Simulation summary

Formula & Space group & Case & lab value & Theory & Remark & Result \\
\hline
HfSi5C5Sn & P3m1 & - & - & rev-vdW-DF2 & - & formation energy from the elements -0.09 eV per atom \\
Zr6C5N & C2/m & - & - & DFT (LDA) & - & D_calc 6.959 g/cm3; average nearest-neighbour interatomic distance 2.310 Å; length of lattice vector a 5.663 Å; lattice constant b 9.809 Å; unit-cell edge length c 5.662 Å; β (conventional cell) 109.5 ° \\
SnPb4S3Se2 & I4mm & uniaxially strained by +1% along [100] & - & BLYP & doubtful: the gap is so narrow that the bands may be crossed or inverted & calculated minimum vertical band gap 0.222 eV \\
Cu2NF & P-4m2 & - & - & DFT (PBE) & - & volume 12.1 A^3/atom \\
Al6Cu2Rh & C2/m & uniaxially strained by -1% along [100] & - & DFT (PBE) & - & length of lattice vector a 8.097 Å; lattice constant b 5.975 Å; unit-cell edge length c 6.597 Å; D_calc 4.369 g/cm3; average nearest-neighbour interatomic distance 2.509 Å; shortest center-to-vertex distance in the Al coordination polyhedron 2.505 Å \\
HfSc2MgO6 & P-3m1 & - & - & MACE-MPA-0 (machine-learned potential) & doubtful: it relaxed to a cell whose proportions differ from the given one's by over 8% & volume 12.6 A^3/atom \\
K5NI2 & P4/mmm & - & - & SevenNet-0 (machine-learned potential) & - & volume 38.8 A^3/atom \\
ordered BaZr0.5Ti0.5O3 & Pmm2 & - & BaZr0.5Ti0.5O3 (alloy, Pm-3m): band gap = 3.3 eV (diffuse reflectance) & hybrid DFT (HSE06) & - & calculated energy gap 3.85 eV \\
PdCo4Fe5 & P4/mmm & - & - & DFT (PBEsol) & - & volume 11.4 A^3/atom \\
SiGe & P2/c & - & Si0.5Ge0.5 (alloy, amorphous): optical gap = 1.45 eV (film, hydrogenated a-Si,Ge:H, about 50 at.% Ge, glow discharge, Tauc plot) & DFT (r2SCAN) & - & calculated energy gap 0.00 eV \\
NbBa2ScO6 & P4/mmm & +1.6% biaxial (001) strain at constant perpendicular cell length & - & DFT (LDA) & - & ΔE vs. the undeformed cell 8.532 meV per atom; average in-plane stress (tensile positive) 6.397 GPa \\
Os4Al13 & C2/m & uniaxially strained by -0.75% along [100] & - & PET-OMat-S (machine-learned potential) & - & volume 15.5 A^3/atom \\